In the lab, B2O3 (P3121) shows a volume of 9.05 Å³/atom (diffraction). At the r2SCAN level, B$_{2}$O$_{3}$ [Cc, no. 9] shows a volume per atom of 7.3 Å³/atom.
At the r2SCAN level, CaSc2Si2 [I4/mmm] shows a volume per atom of 22.7 Å³/atom.
According to r2SCAN, VMo2GaB4 [Pmmm] has a volume per atom of 9.8 Å³/atom.
According to r2SCAN, CaCuMgVSe4 [Cmc21] has a volume per atom of 20.8 Å³/atom.
According to r²SCAN+rVV10, In2SnO5 [C2/c] has a volume per atom of 12.8 Å³/atom.
According to r2SCAN, Cr$_{3}$LiK$_{2}$H$_{12}$ [Pmna, no. 53] has a volume per atom of 10.5 Å³/atom.
At the r2SCAN level, Li$_{7}$O$_{2}$ [P2$_{1}$/m, no. 11] shows a volume per atom of 12.3 Å³/atom.
At the r2SCAN level, NiMo [P4/nmm, no. 129] shows a volume per atom of 13.0 Å³/atom.
According to r²SCAN+U, GaYSr$_{2}$O$_{5}$ [P2$_{1}$/c, no. 14] has a volume per atom of 15.0 Å³/atom.
According to r2SCAN, InAuZr [F$\bar{4}$3m, no. 216] has a volume per atom of 22.5 Å³/atom.
At the r2SCAN level, AlNb2N3 [P63/mmc] shows a volume per atom of 9.9 Å³/atom.
According to r2SCAN, VTiSb [P$\bar{3}$m1, no. 164] has a volume per atom of 17.6 Å³/atom.
At the r2SCAN level, SrSb$_{2}$Te$_{4}$ [P2$_{1}$/m, no. 11] (spin-unpolarized) shows a volume per atom of 37.1 Å³/atom.
According to r2SCAN, FeMo [R$\bar{3}$m, no. 166] has a volume per atom of 13.5 Å³/atom.
According to r2SCAN, BaMn4F12 [P4/mmm] has a volume per atom of 15.2 Å³/atom.
At the r2SCAN level, AlSi [Cmmm, no. 65] shows a volume per atom of 17.7 Å³/atom.
At the r²SCAN+rVV10 level, CmSeI [Pmmn, no. 59] shows a volume per atom of 36.7 Å³/atom.
According to r²SCAN+rVV10, IrO$_{7}$N$_{2}$ [P312, no. 149] has a volume per atom of 12.4 Å³/atom.
According to r2SCAN, Ga$_{2}$Ge$_{3}$N$_{4}$ [R$\bar{3}$m, no. 166] has a volume per atom of 13.5 Å³/atom.
At the r2SCAN level, Be$_{12}$Sb$_{4}$O$_{21}$ [P31m, no. 157] shows a volume per atom of 9.2 Å³/atom.
According to PBEsol, NiCa$_{2}$LiN$_{2}$ [P4$_{2}$/mnm, no. 136] has a volume per atom of 14.8 Å³/atom.
At the r²SCAN+U level, IrFe$_{2}$MnO$_{6}$ [C2/m, no. 12] shows a volume per atom of 10.9 Å³/atom.
According to r²SCAN+rVV10, Pd$_{3}$Nd$_{2}$Sb$_{4}$ [P6$_{3}$/mcm, no. 193] has a volume per atom of 24.1 Å³/atom.
According to r²SCAN+U, MnAlZrO5 [P21/c] has a volume per atom of 9.9 Å³/atom.